crystal, symmetry, case, experiment, method, remark, result
wurtzite InN, P63mc, "C substituting for N, under -1.5% of biaxial strain in the (0001) plane, 25% C", -, PBEsol, -, lattice parameter a 3.478 angstrom; lattice constant c 5.912 angstrom; mean distance between the dopant and its 4 nearest neighbours 2.195 angstrom; change in average atomic volume 2.048 %
hexagonal MoSSe, No. 187, "vanadium dopant on a Mo site (next to 6 S), 1/8 substitution", -, r2SCAN+D3(BJ), -, lattice parameter a 3.240 angstrom; lattice constant c 12.49 angstrom; mean distance between the dopant and its 6 nearest neighbours 2.364 angstrom; change in average atomic volume -1.067 %
tetragonal Sr2GaTaO6, No. 87, -, a = 5.577 Å (X-ray powder diffraction), r2SCAN, -, lattice parameter a 5.561 angstrom; lattice constant c 7.927 angstrom
tetragonal AgO, No. 131, -, -, PBE, -, lattice parameter a 3.295 angstrom; lattice constant c 5.557 angstrom
orthorhombic GeTiO4, No. 65, -, -, PBEsol, -, lattice parameter a 6.403 angstrom; length of lattice vector b 6.429 angstrom; lattice constant c 2.894 angstrom
In2GaAl2P5, Cm, "Pb substituting for In (site 2 of 2), 1 in 6", -, PBE, -, lattice parameter a 13.36 angstrom; length of lattice vector b 4.022 angstrom; lattice constant c 9.930 angstrom; mean distance between the dopant and its 4 nearest neighbours 2.712 angstrom; change in average atomic volume 1.498 %
trigonal Zn3STe2, No. 156, "Bi dopant on a Te site (Bi_Te) (site 2 of 2), 12.5% Bi-doped", -, PBEsol, -, lattice parameter a 4.107 angstrom; lattice constant c 10.22 angstrom; mean distance between the dopant and its 4 nearest neighbours 2.626 angstrom; change in average atomic volume 0.327 %
monoclinic ordered Sn0.3125Ge0.6875, No. 6, -, -, r2SCAN, -, lattice parameter a 7.299 angstrom; length of lattice vector b 4.213 angstrom; lattice constant c 13.83 angstrom; calculated density 5.438 g/cm^3; average nearest-neighbour interatomic distance 2.520 angstrom; lattice parameter β (conventional cell) 90.05 degrees
V6FeNi, Pm-3, -, -, PBE, -, lattice parameter a 4.658 angstrom
rock salt LuSe, -, "Zr dopant on a Lu site (Zr_Lu), 1/16 substitution", -, PBE, -, lattice parameter a 5.628 angstrom; mean distance between the dopant and its 6 nearest neighbours 2.841 angstrom; change in average atomic volume -0.205 %
orthorhombic Ta2ZnSi, No. 47, -, -, PBEsol, -, lattice parameter a 2.804 angstrom; length of lattice vector b 3.891 angstrom; lattice constant c 5.627 angstrom; calculated density 12.32 g/cm^3; average nearest-neighbour interatomic distance 2.773 angstrom; mean Ta–neighbor distance (12 nearest neighbors) 2.790 angstrom
Ba2H3NO6, P-62m, "Na substituting for Ba, 1 in 4", -, PBEsol, doubtful: a reported test of magnetic order or of stability may not show what is said of it, lattice parameter a 6.805 angstrom; lattice constant c 3.646 angstrom; mean distance between the dopant and its 15 nearest neighbours 2.786 angstrom; change in average atomic volume -6.055 %
hexagonal Au2CuSn3, No. 194, "Ga dopant on an Au site (Ga_Au), 8.33% Ga-doped", -, PBEsol, -, lattice parameter a 4.283 angstrom; lattice constant c 15.96 angstrom; mean distance between the dopant and its 8 nearest neighbours 2.808 angstrom; change in average atomic volume 0.259 %
YSi2, P6/mmm, -, "a = 3.85, c = 4.14 Å (AlB2 type)", PBEsol, -, lattice parameter a 4.077 angstrom; lattice constant c 3.883 angstrom
4H-SiC, -, "Sb dopant on a Si site (Sb_Si) (site 1 of 2), 1/16 substitution", -, r2SCAN, -, lattice parameter a 3.111 angstrom; lattice constant c 10.16 angstrom; mean distance between the dopant and its 4 nearest neighbours 2.061 angstrom; change in average atomic volume 3.014 %
orthorhombic ordered Zr0.5Ti0.5PtSi, No. 31, "Sn dopant on a Si site (Sn_Si) (next to 4 Pt, 3 Ti and 2 Zr), 1/8 substitution", -, r2SCAN, -, lattice parameter a 3.907 angstrom; length of lattice vector b 6.553 angstrom; lattice constant c 7.521 angstrom; mean distance between the dopant and its 9 nearest neighbours 2.758 angstrom; change in average atomic volume 2.874 %